Computed values

* Ni<sub>5</sub>SiP in P4/mmm: HSE12 electronic density of states near the Fermi level (within about 0.2 eV) 0.308 states/eV per atom
* Mn<sub>3</sub>ZnC in Pm-3m: HISS V/N 13.7 A^3/atom
* Si in P2<sub>1</sub>/m, under an applied pressure of 2 GPa: r²SCAN lowest zone-center optical phonon frequency (negative if imaginary) 80.43 1/cm
* Y<sub>3</sub>Zn<sub>2</sub>Ga in P-3m1: BEEF-vdW electronic density of states near the Fermi level (within about 0.2 eV) 0.923 states/eV per atom
* NaInTiF6 in P312: PET-MAD-S 1.6 (machine-learned potential) enthalpy of formation -3.18 eV/atom
* CsBrF<sub>2</sub> in R-3m, +1.5% (0001) biaxial strain: MACE-MPA-0 (machine-learned potential) strain energy 0.370 meV per atom, avg. in-plane stress (+ = tension) 0.160 GPa
* V<sub>2</sub>Pb in I4/mmm: LDA electronic density of states near the Fermi level (within about 0.2 eV) 0.663 states/eV per atom, mean magnitude of the group velocity on the Fermi surface 3.058 10⁵ m/s, Voigt–Reuss–Hill shear modulus 74.36 GPa, Hill Young's modulus E<sub>H</sub> 192.1 GPa, c<sub>11</sub> 255.1 GPa, c<sub>12</sub> 125.0 GPa
* rhombohedral BaTiO3 in R3m: GGA-PBEsol (remark: without LO-TO splitting) maximum zone-center phonon frequency (no LO-TO splitting) 517 1/cm [observed: highest zone-centre phonon = 522 cm⁻¹ (single crystal, Raman scattering)]